First-principles data

Q: What does HSE06 give for the sodium barium palladium hydride NaBaPdH3 (space group P63/mmc)?
A: The calculated least direct gap is 2.76 eV.

Task: estimate the HSE06 result for O12Ra4Si3Ti (space group P1).
Answer: calculated least direct gap 5.48 eV, density 5.75 g/cm³ and energy above competing phases 19 meV/atom

Q: What does HSE06 give for calcium metaborate (space group C2/c)?
A: The calculated least direct gap is 7.42 eV.

Task: estimate the HSEsol result for Cs2ZrCl6 (space group Fm-3m).
Answer: calculated least direct gap 5.02 eV, density 3.35 g/cm³ and energy above competing phases -154 meV/atom
Measurements on it find a density of 3.33 g/cm³ (cubic). Measurements on Cs2ZrCl6 (Fm-3m) find an optical gap of 4.77 eV (nanostructure, UV-visible absorption onset).

Q: What does PBE give for cubic antiperovskite AsNSr3?
A: The calculated least direct gap is 0.45 eV.

Task: estimate the HSE06 result for B2O6RhY (space group R-3).
Answer: calculated least direct gap 4.04 eV

Task: estimate the HSE06 result for Ho2PoS2 (space group Immm) (remark: 4f levels left out).
Answer: calculated least direct gap 2.48 eV

Task: estimate the HSE06 result for the strontium indium phosphide SrIn2P2 (space group P63/mmc).
Answer: calculated least direct gap 0.97 eV, density 4.79 g/cm³ and energy above competing phases -61 meV/atom

Task: estimate the r2SCAN result for the copper iron chromium sulfide CuFe2Cr3S8 (space group R3m).
Answer: calculated least direct gap 0.37 eV

Task: estimate the HSE06 result for the cesium bismuth fluoride CsBi3F10 (space group Fm-3m).
Answer: calculated least direct gap 5.89 eV, calculated band gap with spin-orbit coupling 4.77 eV, density 7.03 g/cm³ and energy above competing phases -3 meV/atom

Task: estimate the r2SCAN result for KCrS2 (space group Fd-3m).
Answer: calculated least direct gap 1.50 eV

Q: What does HSE06 give for terbium orthoniobate (space group I41/amd) (remark: 4f levels left out)?
A: The calculated least direct gap is 5.79 eV.

Q: What does HSE06 give for CrH2ORb (space group Ama2)?
A: The calculated least direct gap is 3.17 eV and the density is 3.34 g/cm³.

Q: What does HSE06 give for the strontium hafnium nitride SrHfN2 (space group P4/nmm)?
A: The calculated least direct gap is 2.60 eV.

Q: What does HSEsol give for the thallium aluminum telluride TlAlTe2 (space group I-42d)?
A: The calculated least direct gap is 2.31 eV, the density is 6.06 g/cm³ and the energy above competing phases is 82 meV/atom.

Q: What does HSE06 give for the sodium calcium phosphide NaCaP (space group F-43m)?
A: The calculated least direct gap is 2.76 eV.